Simulation summary

[r2SCAN meta-GGA] MnIr2 [Cmcm] (remark: not the ground state; doubtful): theoretical band gap = 0.0 eV
[vdW-DF-C09] AuCu₄ [No. 139]: theoretical band gap = 0.0 eV
[HSE06 hybrid DFT] KTaO3 [Pm-3m], -1% biaxial strain in the (110) plane: theoretical band gap = 3.5 eV [experiment: unstrained KTaO3 (Pm-3m): band gap = 3.55 eV (295 K, spectroscopic ellipsometry)]
[r2SCAN+rVV10] Mn2GeCl6 [C2/m], spins up-down-up-down: theoretical band gap = 3.2 eV